Calculated properties

MACE-MPA-0+D3(BJ) (machine-learned potential) run on orthorhombic SbSI (antimony sulfoiodide) (Pnma, no. 62), biaxially strained by +2% in the (001) plane finished: volume per atom = 30.5 Å3/atom; vs expt.: unstrained SbSI (Pnma): volume 29.73 Å³/atom (diffraction)
DFT-PBEsol run on ZrSiC2 (P3m1) finished: volume per atom = 13.2 Å3/atom
DFT (r2SCAN) run on Ga3V3N8 (Pm) finished: computed minimum direct band gap = 1.092 eV
DFT-PBEsol run on hexagonal Co2Fe (P-6m2, no. 187), biaxially strained by -2.4% in the (0001) plane (remark: doubtful) finished: computed electronic band gap = 0.00 eV
WC run on hexagonal ZrN (zirconium nitride) (P-6m2, no. 187) finished: volume per atom = 12.2 Å3/atom; vs expt.: ZrN (Fm-3m): volume 11.99 Å³/atom (diffraction)
BLYP run on cubic SbNa3 (Fm-3m) finished: volume per atom = 27.6 Å3/atom; vs expt.: SbNa3 (P63/mmc): volume 29.48 Å³/atom (diffraction)
DFT (LDA) run on Cd2SeTe (P3m1) finished: volume per atom = 29.7 Å3/atom
DFT-PBE run on hcp magnesium (P63/mmc, no. 194), +2% (0001) biaxial strain, out-of-plane dimension fixed (remark: without LO-TO splitting) finished: top zone-centre optical mode = 247 cm⁻¹; vs expt.: unstrained Mg (hcp, P63/mmc): highest zone-centre phonon 7.23 THz (290 K, Γ3+ mode, from force-constant fit to measured phonon data)
hybrid DFT (HSE06) run on tetragonal ZrSiO4 (zirconium silicate) (I-4m2, no. 119), lattice parameters set to ZrTiO4 values finished: computed minimum direct band gap = 4.988 eV
MACE-MPA-0+D3(BJ) (machine-learned potential) run on tetragonal ordered Sc0.4In0.2Al0.4N (I4/mmm, no. 139), [001] axis strained uniaxially by -2% finished: strain energy = 4.766 meV atom⁻¹, uniaxial tensile stress (negative in compression) = -7.507 GPa
DFT-PBEsol run on w-aluminum nitride finished: lattice constant a = 3.114 Å, c = 4.984 Å, ρ = 3.253 g/cm^3, average nearest-neighbor distance = 1.891 Å, smallest separation between any aluminum atom and another atom = 1.891 Å; vs expt.: a = 3.112, c = 4.98 Å, density 3.26 g/cm³ (hexagonal, theoretical)
DFT (LDA) run on Hf2Ge2SeS (P4mm) (remark: doubtful) finished: density of states N(E) averaged over approximately E_F ± 0.2 eV = 0.133 states/eV per atom
MACE-MPA-0 (machine-learned potential) run on Ge3C (P-4m2), +2.4% biaxial strain in the (110) plane finished: volume per atom = 17.2 Å3/atom
MACE-MPA-0 (machine-learned potential) run on filled skutterudite Fe4LaAs12 finished: enthalpy of formation = -0.40 eV per atom
GW (G₀W₀@PBE) run on monoclinic TiHfY2O7 (Cm, no. 8), -3% (010) biaxial strain, out-of-plane dimension fixed finished: computed minimum direct band gap = 6.354 eV
DFT-PBEsol run on monoclinic ordered Mg0.5Zn0.5Se0.25Te0.75 (Pm, no. 6), biaxially strained by +2% in the (001) plane finished: hole effective mass (harmonic mean over directions) = 0.327 m₀, strain energy = 5.266 meV atom⁻¹, mean in-plane stress σ_∥ (positive = tensile) = 1.466 GPa
DFT-PBEsol run on rutile hafnia (P42/mnm, no. 136) (remark: without LO-TO splitting) finished: top zone-centre optical mode = 799 cm⁻¹; vs expt.: HfO2 (P21/c): highest zone-centre phonon 773 cm⁻¹ (Raman scattering)
DFT-PBEsol run on trigonal ordered Mg0.25Zn0.75S0.5Se0.5 (P3m1, no. 156), [1-100] axis strained uniaxially by +3% finished: computed electronic band gap = 1.37 eV
DFT-PBE run on rhombohedral InCu (R-3m, no. 166) finished: enthalpy of formation = 0.16 eV per atom
DFT-PBEsol run on hexagonal MoB2 (molybdenum diboride) (P63/mmc, no. 194), [1-100] axis strained uniaxially by +2.25% finished: volume per atom = 9.1 Å3/atom; vs expt.: unstrained MoB2 (P6/mmm): volume 8.27 Å³/atom (diffraction)
DFT (r2SCAN) run on MgCu2-type Al2Sc, [111] axis strained uniaxially by -0.75% finished: computed electronic band gap = 0.00 eV; vs expt.: unstrained Al2Sc (C15 (Cu2Mg type), Fd-3m): band gap 0 eV (a metal, no gap)
DFT (r2SCAN) run on monoclinic Nb4V5NaO18 (Cm, no. 8) finished: magnetic moment = 0.07 μ_B/atom
DFT-PBEsol run on monoclinic PbSO3 (lead sulfite) (P21/m, no. 11), [001] axis strained uniaxially by +1% finished: computed minimum direct band gap = 3.237 eV
MEAM (force field) run on MnFeCoNi5 (Pmm2) finished: G_H = 81.08 GPa, Young's modulus (Voigt–Reuss–Hill average) = 212.3 GPa, Poisson's ratio ν_H in the Hill approximation = 0.309, isotropic aggregate V_P = 5.869 km/s, isotropic aggregate V_S = 3.083 km/s, Debye characteristic temperature from elastic data = 457.8 K